Computed values

## monoclinic ordered Ga0.75Al0.25P0.75As0.25 (space group Cm, No. 8)
WC results
volume per atom: 21.1 Å³/atom

## tetragonal ordered PbZr0.5Ti0.5O3 (space group P4mm, No. 99)
PBE results
lowest ω_opt(Γ) (< 0 if imaginary): 33.27 cm-1
average ε∞: 6.240
zero-frequency electronic refractive index (directional average): 2.498
ne − no: -0.089
measured: PbZr0.5Ti0.5O3 (alloy, P4mm): refractive index = 2.54 (film, ellipsometry at 633 nm); PbZr0.5Ti0.5O3 (perovskite, P4mm): electronic permittivity = 5.64 (film, spectroscopic ellipsometry)

## monoclinic CoNiAl2 (space group P2/m, No. 10)
MEAM (force field) results
VRH shear modulus G: 86.63 GPa
Hill-averaged Young's modulus: 220.1 GPa
Poisson's ratio (Hill): 0.271
longitudinal sound speed in the polycrystalline material: 6.771 km/s
S-wave velocity of the polycrystalline material: 3.798 km/s
elastic-constant Debye temperature TD: 551.8 K

## SnSe (space group P63/mmc)
SCAN results
remark: doubtful: it includes the strain energy of another functional's geometry
energy relative to the Pnma phase: 108.3 meV/atom

## LiSbBr4 (space group P2/m), at 1 GPa
LDA results
computed energy gap: 1.46 eV

## 4H-silicon carbide, +1% biaxial strain in the (0001) plane, other dimensions held
GW (G₀W₀@PBE) results
computed direct band gap: 4.297 eV
measured: unstrained SiC (cubic, F-43m): smallest direct gap = 6.0 eV (300 K)

## trigonal Hf5NbN6 (space group P-3m1, No. 164), +0.5% biaxial strain in the (0001) plane
PET-OMAD-S (machine-learned potential) results
volume per atom: 11.3 Å³/atom

## monoclinic Pb4GeSe3Te2 (space group Cm, No. 8)
PBE results
volume per atom: 31.3 Å³/atom

## LuBi2O4Cl (space group P4/mmm)
r2SCAN results
elastic-constant Debye temperature TD: 293.4 K

## tetragonal Cr2Ni3Zn (space group P4/mmm, No. 123)
vdW-DF2 results
remark: doubtful
magnetic moment per atom: 0.08 μ_B/atom

## orthorhombic FeAg3 (space group Pmm2, No. 25)
PBE results
volume per atom: 16.5 Å³/atom

## ScAl4GaN6 (space group P3m1)
LDA results
volume per atom: 11.0 Å³/atom

## Ag6GaSb (space group Pmm2)
r2SCAN results
longest center-to-vertex distance in the Ag coordination polyhedron: 3.193 angstrom

## zinc-blende tantalum monocarbide
PBEsol results
density of electronic states g(E) within roughly 0.2 eV on either side of the Fermi level: 0.360 states/eV per atom
average Fermi velocity: 6.942 10⁵ m/s
VRH shear modulus G: 83.21 GPa
Hill-averaged Young's modulus: 223.6 GPa
elastic stiffness coefficient c11: 340.1 GPa
elastic stiffness coefficient c12: 187.4 GPa
measured: TaC (Fm-3m): shear modulus = 221 GPa, Young's modulus = 537 GPa (room-temperature experiment of Brown et al. 1966)

## BiTeI (space group P63mc)
PBE+D3(BJ) results
D_calc: 6.892 g/cm³
mean distance to the closest neighbouring atom: 3.119 angstrom
cell length a: 4.335 angstrom
cell length c: 13.72 angstrom
average nearest-neighbor distance at the 3-coordinate I site: 3.276 angstrom
measured: BiTeI (P3m1): density = 6.91 g/cm³ (experimental density)

## monoclinic YAl3O6 (space group C2/m, No. 12), +1.5% biaxial strain in the (001) plane, other dimensions held
revPBE results
computed energy gap: 4.22 eV